formula, space group, functional, remark, maximum zone-center phonon frequency (no LO-TO splitting) [1/cm], measured
CaCu3, #166, PBEsol, without LO-TO splitting, 251, -
Ti4IrPd, #123, HSE06, without LO-TO splitting, 354, -
PbO2, C2/m, r2SCAN, without LO-TO splitting, 636, PbO2 (P42/mnm): highest zone-centre phonon 653 cm⁻¹ (Raman)
ZrTiCu, #107, PET-OMat-S (machine-learned potential), without LO-TO splitting, 259, -